{"compound": "Ge2N2O", "space_group": "No. 9", "system": "(010)-oriented surface, film 10.8 angstroms in thickness", "method": "GGA-PBE", "electron affinity (EA) [eV]": 4.80}
{"compound": "NbMoAlC", "space_group": "No. 187", "system": "substitutional Cd impurity at the Al site (next to 6 Al and 6 Nb), 12.5% Cd substitution", "method": "GGA-PBE", "unit cell dimension a [Å]": 3.089, "cell length c [Å]": 13.72, "average distance from the impurity site to the 12 nearest atoms [Å]": 3.011, "relative change in mean atomic volume [%]": 1.262}
{"compound": "AsNbS4", "space_group": "No. 8", "system": "free-standing 2D crystal, 2 ML", "method": "PBE+D3(BJ)", "remark": "doubtful", "E_vac − EF [eV]": 5.77}
{"compound": "zinc-blende CdS", "space_group": "F-43m", "system": "(110) surface, 18.6 Å film", "method": "GGA-PBEsol", "average nearest-neighbor distance [Å]": 2.499, "vertical distance between the film's topmost and bottommost nuclei [Å]": 16.85, "minimum distance between any two atoms [Å]": 2.452}
{"compound": "Sc3Al", "space_group": "P63/mmc", "system": "(0001) surface, 9.9 Å film", "method": "LDA", "remark": "doubtful: it includes the strain energy of another functional's geometry", "surface energy σ [J m-2]": 1.47}
{"compound": "AlGa2B3N6", "space_group": "No. 8", "system": "(010)-oriented surface, film 8.6 angstroms in thickness", "method": "LDA", "remark": "doubtful: the cells may differ in a second way, such as a distortion that only some of them made, so their differences needn't come from the stated change", "calculated energy band gap [eV]": 2.11}
{"compound": "ZrSnS4", "space_group": "P2/m", "system": "sheet, 3 layers", "method": "rev-vdW-DF2", "electron affinity (EA) [eV]": 6.59}
{"compound": "AlBP2", "space_group": "P-4m2", "method": "r²SCAN", "maximum phonon frequency at Γ (simulation cell) [cm^-1]": 672.7}
{"compound": "Li11Mg", "space_group": "No. 187", "method": "GGA-PBE", "density of states within about 0.4 eV of the Fermi energy [states/eV per atom]": 0.447}
{"compound": "tetragonal SrTiO3", "space_group": "No. 140", "system": "(100)-oriented surface, film 11.0 angstroms in thickness", "method": "GGA-PBEsol", "electron affinity (EA) [eV]": 3.77, "lab value": "SrTiO3 (perovskite, Pm-3m): electron affinity 4.1 eV (single crystal)"}
{"compound": "Au2PTe3I2", "space_group": "No. 6", "system": "biaxially strained by -1% in the ordered crystal's own (001) plane", "method": "GGA-PBE", "unit cell dimension a [Å]": 4.537, "length of lattice vector b [Å]": 4.027, "cell length c [Å]": 13.31}
{"compound": "ordered InTe0.5Se0.5", "space_group": "No. 186", "system": "free-standing 2D crystal, 1-layer-thick film", "method": "LDA", "formation energy from the elements [eV/atom]": -0.35}
{"compound": "Mg2CdO3", "space_group": "No. 12", "system": "(100)-oriented surface, film 6.6 angstroms in thickness", "method": "GGA-PBEsol", "electron affinity (EA) [eV]": 3.15}
{"compound": "Ti2NbN3", "space_group": "No. 71", "system": "(010)-oriented surface, film 4.3 angstroms in thickness", "method": "RPBE", "remark": "doubtful: it includes the strain energy of another functional's geometry", "surface energy σ [J m-2]": 0.92}
{"compound": "Sn3S2Se4", "space_group": "No. 156", "system": "substitutional Cl impurity at the Se site (site 4 of 4), 1 of 16 replaced", "method": "PBE+D3(BJ)", "unit cell dimension a [Å]": 3.784, "cell length c [Å]": 17.92, "average distance from the impurity site to the 3 nearest atoms [Å]": 2.782, "relative change in mean atomic volume [%]": -0.291}
{"compound": "ordered In0.5Ga0.5O", "system": "free-standing 2D crystal", "method": "HSEsol", "calculated energy band gap [eV]": 0.00}
{"compound": "Ag4Al3GaSe4Te4", "space_group": "No. 5", "method": "LDA", "remark": "doubtful: it includes the strain energy of another functional's geometry", "formation energy from the elements [eV/atom]": -0.38}
{"compound": "ZrPtSi", "space_group": "Pnma", "system": "(001) surface, 15.1 Å film", "method": "PW91", "E_vac − EF [eV]": 3.91}
{"compound": "rutile-type MnF2", "method": "PBEsol+U", "remark": "not the ground state", "largest single-site spin moment (m_max) [μ_B]": 4.732, "lab value": "ordered moment 5 μB (rutile, for Mn)"}
{"compound": "InSbSeTe2", "space_group": "R3m", "system": "sheet, 2 layers", "method": "PBE+D3(BJ)", "remark": "doubtful", "electron affinity (EA) [eV]": 5.15}
{"compound": "ordered Sb2Se1.5S1.5", "space_group": "No. 10", "system": "free-standing 2D crystal, 2 ML", "method": "optB88-vdW", "electron affinity (EA) [eV]": 5.32}
{"compound": "fcc Ni", "system": "(111)-oriented surface, film 18.0 angstroms in thickness", "method": "GGA-PBEsol", "density of states within about 0.2 eV of the Fermi energy [states/eV per atom]": 1.714, "spin polarisation of the electronic states near the Fermi level [%]": -80.03, "largest single-site spin moment (m_max) [μ_B]": 0.648}
{"compound": "ordered RuGe0.2Si0.8", "space_group": "No. 166", "system": "substitutional Al impurity at the Si site (8-fold site), 25% Al substitution", "method": "GGA-PBEsol", "density of states within about 0.4 eV of the Fermi energy [states/eV per atom]": 0.209}
{"compound": "GaAl5", "space_group": "No. 12", "system": "(100)-oriented surface, film 12.1 angstroms in thickness", "method": "BLYP", "remark": "doubtful: the k-mesh, or the interpolation on it, may be too coarse", "density of states within about 0.2 eV of the Fermi energy [states/eV per atom]": 0.408}